Li6PO5F (F-43m) / DFT-PBEsol / volume 10.3 Å³/atom
LaAu4Pd (F-43m) / revTPSS / density of states within about 0.2 eV of the Fermi level 0.530 states/eV per atom
Ba₂Sr₂AsSbBr₂ (P2/m, no. 10) / DFT-r2SCAN / calculated smallest direct gap 1.224 eV
Hf₂NbSn (P4/mmm, no. 123) / DFT-PBEsol / volume 20.1 Å³/atom
Na5HBr3F (Cm) / DFT-PBEsol / static permittivity 11.6
ordered In₀.₅Al₀.₅S (Pnma, no. 62), on the lattice of InAlSe2 / DFT-HSE06 / calculated smallest direct gap 1.948 eV
Pt3Si (Pm-3m) / DFT-r2SCAN / volume 14.6 Å³/atom
Sr₂PbO₄ (Pbam, no. 55) / DFT-HSE06 / density 6.809 g/cm³ / mean distance to the nearest neighbour 2.271 Å / lattice constant a 6.139 Å / lattice constant b 10.15 Å / lattice constant c 3.495 Å / mean distance from Pb to its 6 nearest neighbours 2.220 Å; vs experimental value: a = 6.155, b = 10.06, c = 3.498 Å (diffraction, on the paper's own axes)
CrRh₄CuGa₂ (P4/mmm, no. 123), at 10 GPa / r2SCAN+rVV10 / volume 12.6 Å³/atom
Al₅P₂As₂Bi (R3m, no. 160) / PET-OMat-S (machine-learned potential) (remark: without LO-TO splitting) / top optical phonon 430 cm-1
BaSr₂InO (P4/mmm, no. 123) / SevenNet-0 (machine-learned potential) / bulk modulus 46 GPa
Rb₂Na₂HgP₂ (R3̄m, no. 166) / DFT-HSE06 / calculated band gap 1.51 eV
In₃AsS₃ (Cm, no. 8), +3% uniaxial strain along [001] / RS-DDH / calculated band gap 1.08 eV
TaIrCu₄ (F4̄3m, no. 216) / r2SCAN+rVV10 (remark: doubtful: it includes the strain energy of another functional's geometry) / energy of formation -0.17 eV/atom
MgSbAs (Pna2₁, no. 33) / DFT-r2SCAN / energy of formation -0.30 eV/atom
In₂Ga₃AlP₆ (P4̄m2, no. 115) / DD-RSH-CAM / calculated band gap 2.13 eV